[PBEsol] W2VReS8 (tungsten vanadium rhenium sulfide) in Imm2, No. 44 (remark: doubtful: it includes the strain energy of another functional's geometry): E_f = -0.95 eV atom⁻¹
[LDA] In4CuO7 (indium copper oxide) in C2/m, No. 12: DOS near EF (about ±0.4 eV) = 0.092 states/eV per atom
[PBEsol] ordered Cs0.5K0.5HCl2 in I422, No. 97, constrained to the CsKH2Br4 lattice (remark: doubtful): hole eff. mass (directional harmonic avg.) = 1.827 m₀
[PBEsol] intermetallic Ru5Al6 in Immm, No. 71: Debye temperature from elastic constants = 493.6 K
[PBEsol+DMFT] intermetallic Zr4Ir2Co in R-3m, No. 166: max. long-lived d moment (PM state) = 0.680 Bohr magnetons, largest instantaneous d-electron local moment = 1.556 Bohr magnetons, effective mass enhancement = 1.516
[HSE06] ordered Hg0.4Mg0.6S0.8Se0.2 in R3m, No. 160, constrained to the Pb2Mg3S4Se lattice: theoretical band gap = 1.07 eV
[r2SCAN+rVV10] WTiTe4 (tungsten titanium telluride) in Cm, No. 8: V/N = 25.7 Å³/atom
[r²SCAN] intermetallic TaWMo2Co12 in P-6m2, No. 187: DOS near EF (about ±0.4 eV) = 0.627 states/eV per atom, spin polarisation in the vicinity of the Fermi level = -4.34 %, maximum site-projected spin moment = 0.592 Bohr magnetons
[HISS] Ca2NiN2 (calcium nickel nitride) in C2/m, No. 12, uniaxially strained by -0.5% along [010]: V/N = 15.2 Å³/atom; vs experimental value: unstrained Ca2NiN2 (I4/mmm): volume = 15.56 Å³/atom (297 K, diffraction)
[rev-vdW-DF2] S (sulphur) in C2/c, No. 15, +4.5% shear, axes [010] and [001]: average electron effective mass = 0.40 m₀
[HSE06] intermetallic Y3Ru2In in P4/mmm, No. 123, uniaxially strained by +2% along [100]: V/N = 22.0 Å³/atom
[PBEsol] intermetallic Co5CuTi6 in Cmmm, No. 65, constrained to the Co5CuAl6 lattice: Debye temperature from elastic constants = 392.4 K
[GLLB-SC] ordered MgSi0.5Ge0.5O3 in P1, No. 1, uniaxially strained by -0.75% along [001]: theoretical band gap = 2.79 eV
[SevenNet-0 (machine-learned potential)] BaCaBiBr (barium calcium bismuth bromide) in R-3m, No. 166: second-order elastic constant C44 = 13.08 GPa, Poisson's ratio (Voigt–Reuss–Hill average) = 0.365, longitudinal acoustic velocity (polycrystalline average) = 2.805 km s⁻¹, vt (polycrystal) = 1.291 km s⁻¹, Debye temperature from elastic constants = 126.0 K
[r²SCAN] CaSn2Te3 in P-3m1, +2% biaxial strain in the (0001) plane: average electron effective mass = 0.19 m₀
[PBEsol] Al6N3P2As in Pmm2: theoretical band gap = 0.00 eV
[r²SCAN] Pd10CdGaAs2 (palladium cadmium gallium arsenide) in Pmmm, No. 47, under biaxial strain of +1% in the (100) plane: a = 3.933 Å, lattice parameter b = 7.054 Å, length of lattice vector c = 8.051 Å, calculated density = 10.38 g/cm³, mean nearest-neighbor separation = 2.571 Å, min. Cd–1NN distance = 2.827 Å
[DD-RSH-CAM] scheelite-type yttrium orthovanadate in I41/a, No. 88, uniaxially strained by -4.5% along [001]: theoretical Eg (direct) = 5.728 eV; vs experimental value: unstrained YVO4 (I41/amd): band gap = 3.7 eV (host lattice of activated phosphor)
[r²SCAN] intermetallic Pt4NiCu5 in P4/mmm, No. 123, under biaxial strain of +2% in the (001) plane: a = 2.803 Å, length of lattice vector c = 16.62 Å, calculated density = 14.70 g/cm³, mean nearest-neighbor separation = 2.568 Å, min. Cu–1NN distance = 2.433 Å, maximum distance from Cu to its first-shell neighbors = 2.822 Å
[LDA] Hf2Nb2C3 (hafnium niobium carbide) in C2/m, No. 12: DOS near EF (about ±0.2 eV) = 0.311 states/eV per atom
[PBEsol] PtMnO2 (platinum manganese oxide) in R-3m, No. 166 (remark: doubtful): V/N = 10.3 Å³/atom
[PBEsol] ordered PbSe0.5Te0.5 in P3m1, No. 156: second-order elastic constant C44 = 8.38 GPa
[LDA] Ni7Sb (nickel antimonide) in Fm-3m, No. 225: total magnetic moment per atom = 0.21 Bohr magnetons per atom
[PBEsol] OSi2Ti3 in C2/m, No. 12 (remark: without LO-TO splitting): maximum zone-center phonon frequency (no LO-TO splitting) = 477 cm⁻¹
[rev-vdW-DF2] SeTeV in P3m1, No. 156: calculated density = 6.399 g/cm³, mean nearest-neighbor separation = 2.582 Å, a = 3.483 Å, length of lattice vector c = 19.09 Å, V-site bond length averaged over the 6 nearest neighbours = 2.595 Å
[optB88-vdW] intermetallic LiNbRhTl in F-43m, No. 216: V/N = 16.4 Å³/atom
[PBEsol] intermetallic Mg2Pd5Ag3Au2 in Cm, No. 8: DOS near EF (about ±0.4 eV) = 0.377 states/eV per atom
[PET-MAD-S 1.6 (machine-learned potential)] Al4AsBiPSb in Pm, No. 6: bulk modulus = 58 GPa
[r2SCAN+D3(BJ)] BaBi2O4 (barium bismuth oxide) in R-3m, No. 166: hole eff. mass (directional harmonic avg.) = 1.250 m₀, modulus of rigidity (Hill average) = 6.34 GPa, Young's modulus (Voigt–Reuss–Hill average) = 18.36 GPa, second-order elastic constant C11 = 109.4 GPa, second-order elastic constant C12 = 97.25 GPa
[rigid-ion Morse (force field)] kyanite (Al2O5Si) in P-1, No. 2, -3.6% equibiaxial strain in (100), other strain components zero: strain-induced change in total energy = 40.47 meV atom⁻¹, mean in-plane stress (negative in compression) = -21.42 GPa
[PET-OMat-S (machine-learned potential)] Pb4Se3Te2Zn in Cm, No. 8: lowest zone-center optical phonon frequency (negative if imaginary) = -84.96 cm⁻¹
[HSE06] Ca2LaNaSe4 in Cmmm: calculated density = 4.239 g/cm³, mean nearest-neighbor separation = 2.999 Å, a = 8.471 Å, lattice parameter b = 12.04 Å, length of lattice vector c = 4.284 Å, Na-site bond length averaged over the 6 nearest neighbours = 3.035 Å